Calculated properties

crystal & symmetry & functional & remark & result & experimental value \\
\hline
TiSnS$_4$ & Pc & SevenNet-l3i5 (machine-learned potential) & without LO-TO splitting & highest phonon wavenumber at q = 0 (without LO–TO splitting) 322 cm-1 & - \\
NbMoGe$_2$Si$_2$ & F222 & PET-OMat-S (machine-learned potential) & - & formation energy per atom -0.32 eV atom⁻¹ & - \\
gadolinium(III) oxide (Gd$_2$O$_3$) & P$\bar{4}$m2 & PBEsol & - & lowest optical phonon frequency at Γ (imaginary shown as negative) 99.70 cm-1 & - \\
anti-NiAs-type niobium mononitride & - & LDA & - & average DOS within approximately ±0.2 eV of the Fermi level 0.311 states/eV per atom; average Fermi velocity 4.362 10⁵ m/s; G$_H$ 199.7 GPa; isotropic Young's modulus in the Voigt–Reuss–Hill (VRH) scheme 501.9 GPa; total energy with respect to the WC structure type 151.7 meV/atom; Poisson's ratio (Voigt–Reuss–Hill average) 0.257 & NbN (hexagonal epsilon-NbN, P63/mmc): shear modulus 200.5 GPa (ceramic, 300 K, ultrasonic interferometry), Poisson's ratio 0.272 (ceramic, 300 K, ultrasonic interferometry); NbN (ε, hexagonal, P63/mmc): Young's modulus 480 GPa \\